Calculated properties

According to GGA-PBE, hcp Li has a density of states within about 0.2 eV of the Fermi energy of 0.489 states/eV per atom, an average band velocity magnitude at EF of 7.860 10⁵ m/s, a polarization-averaged intraband plasma energy of 6.482 eV, a Drude plasma frequency for light polarized in the basal plane of 6.392 eV, a bare c-axis plasma frequency ωp,c of 6.660 eV and a directionally averaged resistivity–mean free path product of 9.671 10⁻¹⁶ Ω m². In the lab, Li (Im-3m) shows a plasma energy of 6.4 eV (by fitting optical data) and a plasma energy of 6.4 eV (Drude fit to optical data).
At the PET-OMat-S (machine-learned potential) level, Ni8CO (space group P4/mmm) (under uniaxial strain of +3% in the [001] direction) shows an atomic volume of 11.3 Å3/atom.
According to GW (G0W0 from PBE), A-La2O3 has a theoretical energy gap of 5.47 eV. In experiments on it, the band gap is 5.4 eV.
According to GGA-PBEsol, tetragonal Cu2S (under uniaxial strain of +1% in the [110] direction) (remark: without LO-TO splitting) has an ω_max(Γ) of 339 cm⁻¹.
According to MACE-MPA-0 (machine-learned potential), Ir4GeSi3 (space group R3) has a C44 of 84.52 GPa.
According to GGA-PBE, MgZnO2 (space group P3m1) (P3m1 order with 12% unlike pairs) (remark: doubtful: it includes the strain energy of another functional's geometry) has an energy relative to the P3m1 ordering with 25% unlike pairs of 2.385 meV atom⁻¹.
According to rev-vdW-DF2, W4SeTe7 (space group P3m1) (remark: doubtful) has a c-axis length of 27.98 Å.
According to GGA-PBE, HgZnSe2 (space group P3m1) (biaxially strained by +0.8% in the (10-10) plane) (remark: doubtful: the gap is so narrow that the bands may be crossed or inverted) has a theoretical smallest direct gap of 0.039 eV.
According to GGA-PBE, SmNi2B2 (space group C2/c) has an atomic volume of 12.5 Å3/atom.
At the PBEsol+U level, Mg4HfTiS8 (space group P2221) shows a theoretical smallest direct gap of 1.228 eV.
At the GGA-PBEsol level, hexagonal WC (biaxially strained by -3% in the (0001) plane) shows a density of states within about 0.2 eV of the Fermi energy of 0.130 states/eV per atom, an E_strained − E_unstrained of 57.17 meV atom⁻¹ and an average of the two in-plane principal stresses (tension taken as positive) of -31.15 GPa.
At the PET-OMat-S (machine-learned potential) level, zinc-blende AlP (space group F-43m) (biaxially strained by -1.6% in the (001) plane) shows an E_strained − E_unstrained of 4.432 meV atom⁻¹ and an average of the two in-plane principal stresses (tension taken as positive) of -2.119 GPa.
At the GGA-PBEsol level, AgAuTe (space group Cmcm) (uniaxially strained by -4.5% along [001], zero transverse strain) shows a softest optical mode frequency at q = 0 (negative if unstable) of 12.47 cm⁻¹.
According to GGA-PBE, MgZn2 (space group Fd-3m) (on the lattice of MgCu2) has a density of states within about 0.2 eV of the Fermi energy of 0.182 states/eV per atom.
According to GGA-PBEsol, NbW (space group Pm-3m) has an atomic volume of 16.5 Å3/atom.
At the SevenNet-0 (machine-learned potential) level, Sr2TiNbO6 (space group P4/mmm) shows a VRH shear modulus G of 79.07 GPa, an isotropic Young's modulus in the Voigt–Reuss–Hill (VRH) scheme of 204.6 GPa, a ν (Hill average) of 0.293, a longitudinal wave speed cL in a polycrystal of 7.175 km s⁻¹, a polycrystalline transverse sound velocity of 3.879 km s⁻¹ and a θD from the mean sound velocity of 547.9 K.
At the PET-MAD-S 1.6 (machine-learned potential) level, InGaPAs (space group R3m) (-1.2% biaxial strain in the (0001) plane) shows an atomic volume of 23.8 Å3/atom.
According to HSE03, a 2D sheet of SnPtTe4 (biaxially strained in plane by +2.4%) has an ionisation energy of 5.19 eV.
According to GGA-PBEsol, ScAlO3 (space group R3c) has a softest optical mode frequency at q = 0 (negative if unstable) of 236.0 cm⁻¹.
At the GGA-PBEsol level, CoAgNi (space group P3m1) (under uniaxial strain of -0.75% in the [0001] direction) (remark: doubtful) shows an atomic volume of 12.6 Å3/atom.
According to GGA-PBEsol, MgCo6Ga6 (space group P6/mmm) has an atomic volume of 12.8 Å3/atom.
At the LAK level, SC16 AlAs shows a theoretical smallest direct gap of 1.021 eV. Measurements on AlAs (cubic, F-43m) find a smallest direct gap of 2.95 eV.
According to PET-MAD-S 1.6 (machine-learned potential), Y3GaN4 (space group P-43m) has an atomic volume of 16.4 Å3/atom.
According to GGA-PBEsol, corundum-type Mg4Ta2O9 (biaxially strained by -2.4% in the (11-20) plane) has an E_strained − E_unstrained of 12.19 meV atom⁻¹ and an average of the two in-plane principal stresses (tension taken as positive) of -7.530 GPa.